Computed values

We ran HSE06+D3(BJ) on Bi$_{4}$As$_{2}$S$_{3}$ (P$\bar{3}$m1) and found that its calculated widest gap near the Fermi level is 0.888 eV and its calculated gap between filled and empty levels is 0.888 eV.
When a neutral Zn vacancy in ZnCu$_{2}$GeS$_{3}$Te (Cm) (periodic cell with 32 atoms) is calculated with HSE06 (remark: doubtful: the run may have ended in a false, metastable or unconverged electronic or spin state), the calculated widest gap near the Fermi level is 1.002 eV and the calculated gap between filled and empty levels is 0.000 eV.
When Li substituting for Mg in MgZn3S4 (Pmm2) (1 in 4) is calculated with HSE06, the calculated widest gap near the Fermi level is 3.616 eV and the calculated gap between filled and empty levels is 0.000 eV. Measurements on Zn0.75Mg0.25S (alloy, P63mc) find a band gap of 3.95 eV (film, 300 K, optical transmission).
When Ge incorporated on the As sublattice (site 3 of 3) in Ga$_{7}$InP$_{2}$As$_{6}$ (Cmm2) (1 of 12 replaced) is calculated with HSE06, the calculated widest gap near the Fermi level is 1.154 eV and the calculated gap between filled and empty levels is 0.000 eV.
We ran HSE06 on As incorporated on the Te sublattice (site 3 of 3) in Cu$_{2}$SiTe$_{3}$ (Cc) (1 of 18 replaced) and found that its calculated widest gap near the Fermi level is 0.867 eV and its calculated gap between filled and empty levels is 0.000 eV.
When S incorporated on the As sublattice in Ga$_{4}$NP$_{2}$As (P$\bar{4}$m2) (1 of 4 replaced) is calculated with HSE06, the calculated widest gap near the Fermi level is 0.834 eV and the calculated gap between filled and empty levels is 0.000 eV.
When Ca$_{2}$SnO$_{4}$ (calcium orthostannate) (Pbam) is calculated with HSE06, the calculated widest gap near the Fermi level is 4.510 eV and the calculated gap between filled and empty levels is 4.510 eV. Experimentally, Ca2SnO4 (Pbam) has a band gap of 5.05 eV.
When chalcopyrite silver indium telluride is calculated with mBEEF, the calculated widest gap near the Fermi level is 0.478 eV and the calculated gap between filled and empty levels is 0.478 eV. Experiment gives it a band gap of 0.96 eV.
When a neutral Te interstitial in TeBr4 (P-1) (30-atom cell) is calculated with DD-PBE0, the calculated widest gap near the Fermi level is 2.268 eV and the calculated gap between filled and empty levels is 2.268 eV.
When neutral Pb on the Cd site (site 4 of 5) in Cd$_{5}$PbS$_{3}$Te$_{3}$ (Cm) (periodic cell with 36 atoms) is calculated with r2SCAN, the calculated widest gap near the Fermi level is 1.374 eV and the calculated gap between filled and empty levels is 1.374 eV.
We ran HISS on Sn incorporated on the Si sublattice in magnesium metasilicate post-perovskite (1 of 12 replaced) and found that its calculated widest gap near the Fermi level is 7.691 eV and its calculated gap between filled and empty levels is 7.691 eV. In experiments on undoped MgSiO3 (enstatite, Pbca), the band gap is 8.8 eV (300 K, normal-incidence specular reflectance).
We ran HSE06 on CdZnSSe (Pmm2) and found that its calculated widest gap near the Fermi level is 2.058 eV and its calculated gap between filled and empty levels is 2.058 eV. In the lab, Cd0.5Zn0.5S0.5Se0.5 (wurtzite, P63mc) shows a band gap of 2.45 eV (film, 300 K, optical transmission).
We ran HSE06 on Pb incorporated on the Sc sublattice in delafossite CuScO$_{2}$ (R$\bar{3}$m) (1 of 13 replaced) and found that its calculated widest gap near the Fermi level is 2.664 eV, its net spin moment of the cell is 1 μB and its largest spin moment on one atom is 0.243 μB. Experimentally, undoped CuScO2 (3-layer polytype, R-3m) has an optical gap of 3.88 eV (powder, UV-vis absorption spectra).
When a neutral P vacancy (site 1 of 4) in Ga$_{3}$In$_{5}$P$_{4}$As$_{4}$ (R3m) (periodic cell with 48 atoms) is calculated with HSE06, the calculated widest gap near the Fermi level is 0.247 eV, the calculated gap between filled and empty levels is 0.000 eV and the largest spin moment on one atom is 0.092 μB.
We ran HSE06 on Ge substituting for N (next to 3 Al and 1 In) in InAl4N5 (I-4) (1 in 20) and found that its calculated widest gap near the Fermi level is 1.277 eV, its calculated gap between filled and empty levels is 1.013 eV, its net spin moment of the cell is 1 μB and its largest spin moment on one atom is 0.236 μB. Measurements on Al0.8In0.2N (alloy, P63mc) find a band gap of 4.24 eV (film, along c, 300 K, spectroscopic ellipsometry).
When SnGeSi4N8 (I-4) is calculated with DD-r2SCANH, the calculated widest gap near the Fermi level is 4.903 eV and the calculated gap between filled and empty levels is 4.903 eV.
When inverse spinel NiFe2O4 (Imma) is calculated with r2SCAN+rVV10, the calculated widest gap near the Fermi level is 0.440 eV and the calculated gap between filled and empty levels is 0.440 eV.
We ran r2SCAN on a neutral Zn vacancy (site 1 of 3) in ordered Cd$_{0.25}$Zn$_{0.75}$S (R3m) (periodic cell with 32 atoms) and found that its calculated widest gap near the Fermi level is 2.142 eV and its calculated gap between filled and empty levels is 0.000 eV. In experiments on Cd0.25Zn0.75S (alloy, P63mc), the band gap is 3.2 eV (film, optical absorption).
When Zn$_{3}$Cd$_{4}$SeS$_{6}$ (C2) (far configuration) is calculated with r2SCAN+SOC, the calculated widest gap near the Fermi level is 1.643 eV and the calculated gap between filled and empty levels is 1.643 eV.
When Ca$_{2}$LiNSe (P4/mmm) is calculated with HSE06, the calculated widest gap near the Fermi level is 1.825 eV and the calculated gap between filled and empty levels is 1.825 eV.
When Ge incorporated on the Ga sublattice in Al$_{3}$Ga$_{2}$InN$_{6}$ (P31m) (1 of 6 replaced) is calculated with HSE06, the calculated widest gap near the Fermi level is 3.168 eV and the calculated gap between filled and empty levels is 0.000 eV.
We ran RS-DDH on a neutral O vacancy (site 1 of 2) in MoSr$_{3}$O$_{6}$ (R$\bar{3}$) (periodic cell with 40 atoms) (remark: doubtful) and found that its calculated widest gap near the Fermi level is 2.356 eV.
When RuSrTeO$_{6}$ (P312) is calculated with HSE12, the calculated widest gap near the Fermi level is 2.546 eV, the calculated gap between filled and empty levels is 2.546 eV and the largest spin moment on one atom is 1.366 μB.
When Li incorporated on the Mg sublattice in MnMg$_{2}$O$_{3}$ (C2/m) (1 of 8 replaced) is calculated with r2SCANh (remark: doubtful), the calculated widest gap near the Fermi level is 1.467 eV.
We ran HLE16 on P incorporated on the S sublattice (next to 3 Cd and 1 Zn) in ZnHgCd$_{2}$S$_{4}$ (Pm) (12.5% P doping) and found that its calculated widest gap near the Fermi level is 1.778 eV and its calculated gap between filled and empty levels is 0.000 eV.
When Mg2SiO4 (Cmc21) is calculated with DD-RSH-CAM, the calculated widest gap near the Fermi level is 8.988 eV and the calculated gap between filled and empty levels is 8.988 eV. When Mg2SiO4 (forsterite, Pnma) is measured, the band gap is 8.7 eV (300 K, normal-incidence specular reflectance).
We ran PBEsol on a neutral Zn vacancy in ZnGd$_{2}$O$_{4}$ (C2/m) (periodic cell with 28 atoms) and found that its calculated widest gap near the Fermi level is 2.837 eV and its calculated gap between filled and empty levels is 0.000 eV.
When Na substituting for Ga (site 2 of 2) in hexagonal Ga2S3 (P61) (1 in 12) is calculated with HSE06, the calculated widest gap near the Fermi level is 2.762 eV and the calculated gap between filled and empty levels is 2.762 eV. Measurements on undoped Ga2S3 (α) find an optical gap of 3.42 eV (77 K).
When Si substituting for O (site 1 of 3) in Ta2O5 (Pmmn) (2.5% Si) is calculated with HSE12s, the calculated widest gap near the Fermi level is 1.921 eV and the calculated gap between filled and empty levels is 0.844 eV. When undoped Ta2O5 (phase not stated) is measured, the band gap is 4.2 eV (300 K).
When rhombohedral bismuth telluride (R$\bar{3}$m) is calculated with HSE06+D3(BJ), the calculated widest gap near the Fermi level is 0.969 eV and the calculated gap between filled and empty levels is 0.969 eV. Experiment gives Bi2Te3 (R-3m) a band gap of 0.13 eV (tetradymite-type, 300 K).
We ran HSE06 on Nb incorporated on the Cr sublattice in Ag$_{2}$Cr$_{2}$O$_{7}$ (silver dichromate) (C2/m) (1 of 6 replaced) (remark: doubtful: the cells may be in different spin or electronic states, so their differences needn't come from the stated change) and found that its calculated widest gap near the Fermi level is 1.673 eV and its calculated gap between filled and empty levels is 0.000 eV.
When a neutral O vacancy (next to 1 Hf and 1 Zr) in ZrHfLa$_{2}$O$_{7}$ (Imma) (periodic cell with 44 atoms) is calculated with DD-RSH-CAM, the calculated widest gap near the Fermi level is 4.036 eV and the calculated gap between filled and empty levels is 2.533 eV.